DFT results

## NaCl-type lutetium monosulfide, zirconium at the lutetium position, 1 in 16
PBEsol results
cell parameter a: 5.299 Å
doped-site bond distance d_avg, averaged over the 6 nearest neighbours: 2.647 Å
volume change per atom: -0.443 %

## RbAgF3 (I4/mcm)
PBEsol results
cell parameter a: 6.160 Å
c-axis length: 8.646 Å
measured: a = 6.339, c = 8.437 Å (tetragonal distorted perovskite, 300 K, powder XRD)

## TaNb3Se8 (No. 156)
PBE+D3(BJ) results
cell parameter a: 3.425 Å
c-axis length: 24.57 Å

## Ge6Si (C2/m)
PBE results
cell parameter a: 17.57 Å
b: 4.046 Å
c-axis length: 9.886 Å
angle β between the conventional lattice vectors a and c: 111.9 °

## InGa2AlO6 (No. 146)
PBE results
cell parameter a: 5.144 Å
c-axis length: 13.65 Å

## TiPdSi2 (No. 11)
PBEsol results
cell parameter a: 4.869 Å
b: 3.522 Å
c-axis length: 6.860 Å
mass density: 5.952 g/cm^3
average nearest-neighbor distance: 2.420 Å
angle β between the conventional lattice vectors a and c: 93.32 °

## AuGaAl (No. 166)
PBEsol results
cell parameter a: 4.269 Å
c-axis length: 20.92 Å

## Sn2S3Se, two-dimensional (2D) nanosheet
r2SCAN results
cell parameter a: 3.714 Å
b: 12.85 Å
thickness between the outermost atoms: 3.255 Å

## MgCdSSe (P3m1)
PBEsol results
cell parameter a: 4.170 Å
c-axis length: 6.734 Å

## InGaPAs (R3m), Zn substituting for Ga, 1 in 7
PBEsol results
cell parameter a: 4.037 Å
c-axis length: 20.27 Å
doped-site bond distance d_avg, averaged over the 4 nearest neighbours: 2.426 Å
volume change per atom: -0.864 %

## NbW2CrP2 (No. 99), manganese at the niobium position, 1 in 4
PBE results
cell parameter a: 3.158 Å
c-axis length: 8.580 Å
volume change per atom: -2.411 %

## CdMg2ZnO4 (No. 38), indium at the zinc position, 1 in 4
PBEsol results
cell parameter a: 3.356 Å
b: 7.915 Å
c-axis length: 8.315 Å
doped-site bond distance d_avg, averaged over the 4 nearest neighbours: 2.107 Å
volume change per atom: 2.397 %

## LiMgPdHg (No. 216), zinc at the mercury position, 1 in 8
PBE results
cell parameter a: 6.489 Å
doped-site bond distance d_avg, averaged over the 8 nearest neighbours: 2.709 Å
volume change per atom: -1.415 %

## rhombohedral lanthanum aluminate (No. 167), yttrium at the lanthanum position, 1 in 8
PBEsol results
cell parameter a: 5.345 Å
c-axis length: 13.00 Å
doped-site bond distance d_avg, averaged over the 12 nearest neighbours: 2.636 Å
volume change per atom: -0.706 %

## Pt4S3Se5 (No. 156)
r2SCAN+D3(BJ) results
cell parameter a: 3.659 Å
c-axis length: 20.80 Å

## AgInSn (No. 156)
PBEsol results
cell parameter a: 3.453 Å
c-axis length: 6.571 Å
mass density: 8.353 g/cm^3
average nearest-neighbor distance: 2.865 Å
smallest interatomic separation: 2.858 Å

## α-quartz SiO2 (P3221)
PBE results
cell parameter a: 5.023 Å
c-axis length: 5.511 Å
measured: a = 4.91, c = 5.41 Å (quartz, powder, natural mineral in iron ore, XRD Rietveld refinement)

## TaNbN (No. 156)
PBEsol results
cell parameter a: 3.095 Å
c-axis length: 4.809 Å

## CdHgTe2 (P1)
PBE results
cell parameter a: 4.665 Å
b: 8.049 Å
c-axis length: 11.35 Å

## Ti2CN (Pmmn), S substituting for N, 1 in 8
r2SCAN results
cell parameter a: 3.060 Å
b: 4.316 Å
c-axis length: 6.148 Å
doped-site bond distance d_avg, averaged over the 6 nearest neighbours: 2.323 Å
volume change per atom: 3.629 %

## gamma-Ge3N4 (Fd-3m), In substituting for Ge (4-fold site), 8.33% In
PBEsol results
cell parameter a: 8.323 Å
doped-site bond distance d_avg, averaged over the 4 nearest neighbours: 2.068 Å
volume change per atom: 3.438 %

## zincite (zinc oxide)
PBEsol results
cell parameter a: 3.231 Å
c-axis length: 5.216 Å
mass density: 5.730 g/cm^3
average nearest-neighbor distance: 1.970 Å
smallest interatomic separation: 1.970 Å
measured: a = 3.25, c = 5.2 Å, density 5.68 g/cm³ (hexagonal (6mm), single crystal)

## SnSi4Ge5 (Cm)
LDA results
cell parameter a: 13.15 Å
b: 3.966 Å
c-axis length: 9.721 Å

## dicalcium nitride (Ca2N) (No. 166)
PBEsol results
cell parameter a: 3.557 Å
c-axis length: 19.05 Å
measured: a = 3.638 Å (anti-CdCl2 type)

## hafnium diselenide (HfSe2) (No. 14)
PBEsol results
cell parameter a: 6.242 Å
b: 6.647 Å
c-axis length: 6.525 Å
mass density: 8.335 g/cm^3
average nearest-neighbor distance: 2.645 Å
angle β between the conventional lattice vectors a and c: 97.98 °
measured: HfSe2 (P-3m1): density 7.46 g/cm³

## tetratantalum hafnium pentacarbide (HfTa4C5) (No. 166), oxygen at the carbon position (site 1 of 3), 1 in 20
PBEsol results
cell parameter a: 3.163 Å
c-axis length: 38.66 Å
doped-site bond distance d_avg, averaged over the 6 nearest neighbours: 2.327 Å
volume change per atom: -0.021 %

## Zn4Se2STe (Pm)
PBEsol results
cell parameter a: 6.938 Å
b: 4.015 Å
c-axis length: 6.942 Å

## KCu4As2 (No. 166), zinc at the arsenic position, 1 in 8
PBE results
cell parameter a: 4.167 Å
c-axis length: 25.97 Å
doped-site bond distance d_avg, averaged over the 7 nearest neighbours: 2.522 Å
volume change per atom: 0.637 %

## Ge2Si3 (Imm2)
PBEsol results
cell parameter a: 3.913 Å
b: 3.916 Å
c-axis length: 27.63 Å

## CaCu5-type YNi5, iron at the nickel position (6-fold site), 10% Fe
PBEsol results
cell parameter a: 4.831 Å
c-axis length: 3.899 Å
doped-site bond distance d_avg, averaged over the 6 nearest neighbours: 2.390 Å
volume change per atom: 0.942 %

## zinc-blende GaN (F-43m), Pb substituting for Ga, 1 in 27
PBE results
cell parameter a: 4.583 Å
doped-site bond distance d_avg, averaged over the 4 nearest neighbours: 2.212 Å
volume change per atom: 2.326 %

## Nb2CN (Pmmn)
PBEsol results
cell parameter a: 3.126 Å
b: 4.397 Å
c-axis length: 6.274 Å
mass density: 8.157 g/cm^3
average nearest-neighbor distance: 2.182 Å
smallest interatomic separation: 2.176 Å